crystal & space group & case & experimental value & functional & remark & result \\
\hline
C4 N5 S3 & P-1, No. 2 & -2% uniaxial strain along [010] & - & r2SCAN+D4 & - & theoretical bandgap 0.00 eV \\
Cr5Te4 & I4/m & - & - & MACE-MPA-0 (machine-learned potential) & - & atomic volume 20.4 Å^3/atom \\
C2H5N3S3 & Cc, No. 9 & - & - & G0W0+BSE & - & binding energy Eb of the lowest-energy direct exciton 1.448 eV \\
In7PAs4Sb2 & R3m & +3% biaxial strain in the (10-10) plane & - & PET-OMat-S (machine-learned potential) & - & E(ε) − E(0) 14.05 meV atom⁻¹; mean in-plane stress σ∥ (positive = tensile) 2.349 GPa \\
K2 Mn1 S2 & Ibam, No. 72 & +1.5% uniaxial strain along [100] & unstrained K2 Mn1 S2 (orthorhombic K2 Mn1 S2 type, Ibam): ordered moment = 2.279 μB (single crystal, for Mn, 4 K, single-crystal neutron diffraction) & r2SCAN0 & - & largest local spin magnetic moment μ_spin 4.486 μ_B \\
Eu3SnZnTe5 & R3m & at 2 GPa & - & DFT (PBEsol) & - & unit cell dimension a 4.331 Å; lattice parameter c 53.90 Å; mass density 7.273 g/cm^3; mean NN distance 3.052 Å; min. Eu–1NN distance 3.119 Å; longest Eu–neighbour distance in the first coordination sphere 3.162 Å \\
YZr2Au4Zn & R-3m & on the lattice of YZr2Rh4Zn & - & DFT (r2SCAN) & - & D(E) averaged from about 0.2 eV below to about 0.2 eV above EF 0.578 states/eV per atom \\
ScGeNO2 & I212121 & - & - & MACE-MPA-0 (machine-learned potential) & - & formation energy from the elements -1.83 eV atom⁻¹ \\
InB3N4 & Cm & - & - & r2SCAN+rVV10 & - & softest optical mode frequency at q = 0 (negative if unstable) 56.80 1/cm \\
Ag6 Cu3 In2 & C2/m, No. 12 & - & - & AM05 & - & theoretical bandgap 0.00 eV \\
In1 Pd1 Sb4 & P4/mmm, No. 123 & - & - & DFT (PBEsol) & - & atomic volume 27.0 Å^3/atom \\
Cu1 Ga2 Ti1 & Cmcm, No. 63 & - & - & PET-MAD-S 1.6 (machine-learned potential) & without LO-TO splitting & highest Γ-point phonon frequency 266 1/cm \\
Bi1 F1 Te1 & P6_3mc, No. 186 & - & - & r2SCAN+D3(BJ) & - & K0 34 GPa \\
Ge1 In1 Mn1 & P4/nmm, No. 129 & - & - & DFT (r2SCAN) & doubtful; without LO-TO splitting & highest Γ-point phonon frequency 216 1/cm \\
Sc2PtGa & P4/mmm & - & - & WC & - & theoretical bandgap 0.00 eV \\
As2 Ga2 Nb1 Ti1 & P4mm, No. 99 & - & - & DFT (PBEsol) & - & K0 130 GPa \\
HgZrF6 & P-31c & - & - & GLLB-SC & - & CBM effective mass 1.10 mₑ \\
VPd6In & P4/mmm & - & - & DFT (PBEsol) & - & net magnetization 0.02 μB per atom \\
Fe4 Re1 V1 & F-43m, No. 216 & -2% biaxial strain in the (001) plane & - & DFT (r2SCAN) & doubtful & net magnetization 1.40 μB per atom \\
LiLa2NbO6 & P21/c & - & - & r2SCAN+D3(BJ) & - & atomic volume 12.7 Å^3/atom \\
Pd4 Ta1 W1 & P4/mmm, No. 123 & - & - & DFT (PBEsol) & - & atomic volume 15.1 Å^3/atom \\
S2 Tl2 Zn1 & Ibam, No. 72 & - & - & MGGAC & - & theoretical smallest direct gap 1.581 eV \\
NaLiHgTe2 & I-4m2 & - & - & PET-MAD-S 1.6 (machine-learned potential) & - & atomic volume 29.1 Å^3/atom \\
HgZn6Te7 & I-4m2 & - & - & DFT (PBEsol) & - & atomic volume 28.9 Å^3/atom \\
C3 In2 N6 & C2/m, No. 12 & - & - & DFT (LDA) & doubtful: it includes the strain energy of another functional's geometry & formation energy from the elements 0.01 eV atom⁻¹ \\
Mn1 O4 Se1 & Cmcm, No. 63 & -2.25% biaxial strain in the (001) plane & unstrained Mn1 O4 Se1 (Pnma): volume = 13.39 Å³/atom (diffraction) & CHGNet 0.3.0 (machine-learned potential) & - & atomic volume 13.6 Å^3/atom \\
Cu3 Ti1 & Pm-3m, No. 221 & - & - & optB88-vdW & - & theoretical bandgap 0.00 eV \\
In2Al5GaTe4S4 & Cm & - & - & HSE06+D3 & - & min. Ga–1NN distance 2.443 Å; longest Ga–neighbour distance in the first coordination sphere 2.508 Å \\
Ba1 O5 Pb1 Zr1 & C2/c, No. 15 & - & - & MACE-MPA-0 (machine-learned potential) & - & atomic volume 17.4 Å^3/atom \\
Al1 Co2 Mo1 & Fm-3m, No. 225 & - & - & TM & - & theoretical bandgap 0.00 eV \\
Mn2Zr2CGe2 & I4/mmm & - & - & DFT (PBEsol) & - & atomic volume 14.1 Å^3/atom \\
Bi2 S9 Si3 & P6_3/m, No. 176 & - & - & SCAN & - & hole effective mass (harmonic mean over directions) 1.415 mₑ \\